GeSb4Po7 (P-3m1) by r2SCAN+rVV10 -> cell volume per atom 33.5 A^3/atom
ZrNb2O6 (P42/mnm) by r2SCAN -> formation energy per atom -3.01 eV/atom
Rh7Fe (No. 225) by r2SCAN -> shear modulus G 147 GPa, Young's modulus (Y) 371 GPa
GaMn2C MAX phase by PBEsol+DMFT at 600 K with a fixed double counting -> smaller of the magnetic-ion shares of the valence and conduction band edge states in DMFT, taken as 0 when no gap exists or a wide band sets it 0.00 %
ordered RhIn0.75Al0.25 (No. 123) by r2SCAN -> formation energy per atom -0.66 eV/atom
RbScO2 (R-3m) by r2SCAN -> magnetic moment per atom 0.00 μB per atom
In2TeS2 (No. 109) by HSE06, with r2SCAN's spin-orbit correction -> calculated absorber band gap in the cell 2.40 eV
BeZn4S5 (No. 119) by HSE06 -> calculated smallest direct band-gap energy Eg,dir 3.76 eV
Ga4Y2Sr6O15 (No. 13) by r2SCAN -> shear modulus G 47 GPa, Young's modulus (Y) 121 GPa
ordered Sb2Se0.75S2.25 (No. 2) by r2SCAN+rVV10 -> formation energy per atom -0.31 eV/atom
trirutile WV2O6 by DFT (HSE06) -> HSE06 starting-point band gap for G0W0 2.22 eV
Pd4Ca2Ge3(130) surface (No. 64) by r2SCAN -> surface formation energy 1.00 J/m^2
TlSeS(20-1) surface (No. 5) by r2SCAN+rVV10 (remark: perhaps lowered by a distortion) -> surface formation energy 0.28 J/m^2
MnC4H2N8·6H2O (No. 2) by r2SCAN+rVV10 -> formation energy per atom -0.54 eV/atom
MoZrN2 (No. 123) by r2SCAN -> mass per unit volume 7.94 g/cc, E_hull (compound itself excluded from the hull) 222 meV per atom, cohesive energy of the solid 6.29 eV/atom, DOS at the Fermi level 0.34 per eV per atom
GaNb4C2(10-12) surface (No. 194) by r2SCAN -> surface formation energy 2.61 J/m^2
Mo4N3(20-21) surface (No. 194) by r2SCAN -> surface formation energy 2.47 J/m^2
Cu4RbSe3 (No. 123) by r2SCAN -> mass per unit volume 5.92 g/cc, E_hull (compound itself excluded from the hull) 12 meV per atom, DOS at the Fermi level 0.39 per eV per atom
Mn2BiSrO6 (No. 107) by r2SCAN -> formation energy per atom -2.15 eV/atom
AlSc3O6 (No. 148) by PBEsol -> mass per unit volume 3.93 g/cc, E_hull (compound itself excluded from the hull) -3 meV per atom
pyrochlore Mn2Lu2O7 by r2SCAN -> magnetic moment per atom 0.55 μB per atom [measured: saturation moment per atom = 0.4727 μB (powder, 5 K, magnetization versus field)]